DFT results

DFT-PBEsol run on GdHg(1 1 0) slab (Pm-3m), 10.4 Å film finished: net spin moment = 3.68 μB/atom
DFT (r2SCAN) run on CrCo5 (P1) (remark: doubtful) finished: net spin moment = 0.92 μB/atom
rVV10 run on CaMnCl6 (C2) finished: net spin moment = 0.38 μB/atom
hybrid DFT (HSE06) run on MnRhCoZn(1 1 0) slab (F-43m), 8.2 Å film finished: net spin moment = 1.54 μB/atom
r2SCAN+rVV10 run on ScTa2VRu4 (P4/mmm) finished: net spin moment = 0.22 μB/atom
OFR2 run on MnFe5Sn2 (Amm2) finished: net spin moment = 1.67 μB/atom
hybrid DFT (HSE06) run on V2MnBr6 (C2/m), sheet, 2 layers (remark: not the ground state) finished: net spin moment = 1.22 μB/atom
DFT-PBEsol run on CuAl2-type FeGe2 finished: net spin moment = 0.35 μB/atom
r2SCAN+D3(BJ) run on Mo4ReS9Te (Cm), sheet, 2 layers finished: net spin moment = 0.03 μB/atom
DFT-PBEsol run on SrCo2PAs (I4mm) finished: net spin moment = 0.11 μB/atom
MS-B86bl run on FeGa2Al6 (P-62m) finished: net spin moment = 0.05 μB/atom
SOGGA run on Sc2CoGa (Fm-3m), (110) surface, 4.5 Å film (remark: not the ground state) finished: net spin moment = 0.00 μB/atom
DFT (r2SCAN) run on BaIrPdO6 (P312), (11-20) surface, 7.8 Å film finished: net spin moment = 0.04 μB/atom
DFT (r2SCAN) run on U2Pd2Sn(1 0 0) slab (P4/mbm), 3.7 Å film finished: net spin moment = 1.07 μB/atom
hybrid DFT (HSE06) run on CuNiO2, (100) film, about 7 Å thick (on the ordered crystal's own axes), with Ag for the outermost Cu (remark: doubtful) finished: net spin moment = 0.08 μB/atom
DFT (r2SCAN) run on FeCo8 (C2/m) finished: net spin moment = 1.94 μB/atom
DFT (LDA) run on Ti2NiAl3(10-10) slab (P63/mmc), 8.8 Å film finished: net spin moment = 0.09 μB/atom
hybrid DFT (HSE06) run on PuSb (Fm-3m) finished: net spin moment = 2.53 μB/atom [expt.: saturation moment per atom 0.34 μB (single crystal, 5 K, SQUID magnetization)]
hybrid DFT (HSE06) run on EuRh2Ge2(1 0 0) slab (I4/mmm), 4.1 Å film finished: net spin moment = 1.41 μB/atom
GAM run on ScFeO3 (Pnma) finished: net spin moment = 0.99 μB/atom
DFT (r2SCAN) run on BaCa3Sr2Fe2O12 (P-4) (remark: doubtful) finished: net spin moment = 0.40 μB/atom
WC run on Rh4Ni(0 0 1) slab (Immm), 6.6 Å film (remark: doubtful) finished: net spin moment = 0.26 μB/atom
DFT (r2SCAN) run on FeNi5 (Cmmm) finished: net spin moment = 1.08 μB/atom
HSE12s run on Mn2Si3Ge (Amm2) finished: net spin moment = 0.74 μB/atom